DFT results

According to SevenNet-0+D3(BJ) (machine-learned potential), KNaF2 (R-3m, no. 166) has a volume per atom of 15.5 Å³ per atom.
According to PET-OMAD-S (machine-learned potential), Ge3Si3N8 (C2, no. 5) (+4.5% (100) biaxial strain) has a volume per atom of 10.8 Å³ per atom.
As measured, LiTaO3 (R3c) has a volume of 10.56 Å³/atom (diffraction). At the PET-MAD-S 1.6 (machine-learned potential) level, LiTaO3 (Cmcm, no. 63) shows a volume per atom of 13.8 Å³ per atom.
At the r2SCAN+D3(BJ)-ATM level, InGa3Te2Se2 (P3m1, no. 156) (uniaxial strain ∥ [0001]: +1%) shows a volume per atom of 29.1 Å³ per atom.